DFT results

Crystal  Space group  System  expt.  Functional  Remark  Result
Si  Ia-3  -  -  DFT-PBE  -  E − E_lonsdaleite 147.3 meV per atom
scandium tellurate  R-3  -  -  MACE-MPA-0 (machine-learned potential)  without LO-TO splitting  highest optical phonon frequency at Γ 781 1/cm
2H-tungsten diselenide  -  -  band gap 1.2 eV (2H)  GW (G₀W₀@LDA)  -  calculated bandgap energy 1.3 eV
GaAlBi2  Pmc21  -  -  MACE-MPA-0 (machine-learned potential)  -  formation energy 0.0 eV atom⁻¹
tungsten disulfide  -  2D sheet  -  DFT-PBE  -  ionization potential (IP) 5.7 eV
Sn3GeO8  Cmmm  -  -  revTPSS  doubtful: it includes the strain energy of another functional's geometry  energy relative to the Immm ordering -4.365 meV per atom
TiPtNi2Si4  Pm  -0.75% uniaxial strain along [001]  -  DFT-PBEsol  -  calculated bandgap energy 0.0 eV
SnGe7Se5Te3  Pm  +4.5% biaxial strain in the (001) plane  -  rev-vdW-DF2  -  volume 28 Å³ per atom
VMnFe4  P-6m2  -  -  DFT-PBEsol  doubtful  volume 11 Å³ per atom
NiO  R-3m  +2.4% biaxial strain in the (11-20) plane  unstrained NiO (rhombohedral, R-3m): ordered moment 2 μB (for Ni, neutron diffraction)  DFT-PBEsol  -  largest on-site spin moment 1.274 Bohr magnetons; ΔE vs. the undeformed cell 8.889 meV per atom; average of the two in-plane principal stresses (tension taken as positive) 6.847 GPa
Li4VCO6  C2  -  -  DFT-r2SCAN  -  mean distance d_avg of the 3 nearest atoms from the V site 1.764 Å
EuNi2Ge2  I4/mmm  -  -  DFT-PBE  doubtful  density of states N(E) averaged over approximately EF ± 0.2 eV 1.323 states/eV per atom; spin polarization ratio near the Fermi energy 45.83 %
Pb2FeNbO6  P4/mmm  +0.8% uniaxial strain along [001]  unstrained PbFe0.5Nb0.5O3 (alloy, rhombohedral perovskite, R3): ordered moment 2.55 μB (polycrystal, for Fe, 4.2 K, neutron diffraction)  DFT (LDA)  -  density of states N(E) averaged over approximately EF ± 0.2 eV 0.319 states/eV per atom; spin polarization ratio near the Fermi energy -47.51 %; largest on-site spin moment 2.900 Bohr magnetons
WMoS2Te2  P3m1  -  -  DFT (LDA)  doubtful: the gap is so narrow that the bands may be crossed or inverted  calculated direct band gap 1.260 eV
Cd2NiTa2O8  C2/c  -  -  PBE+U  -  largest on-site spin moment 1.810 Bohr magnetons
TeO2Se  P4/mmm  -  -  PET-OMat-S (machine-learned potential)  -  bulk modulus B0 57 GPa